Calculated properties

formula  symmetry  system  experiment  functional  electron affinity [eV]
ε-indium monoselenide  -  free-standing 2D crystal, 1 layer  InSe (layered, R3m): electron affinity 4.45 eV (few layers)  PBE+D3(BJ)  4.37
α-quartz SiO2  P3221  (0001) surface, 5.5 Å film  SiO2 (phase not stated): electron affinity 0.9 eV  PBEsol  4.74
K3P  P63/mmc  (0001) surface, 5.1 Å film  -  PBE  1.83
(010)-oriented InCsTe3 surface  P2_1/c  6.6 Å film  -  HSE06@PBE  2.55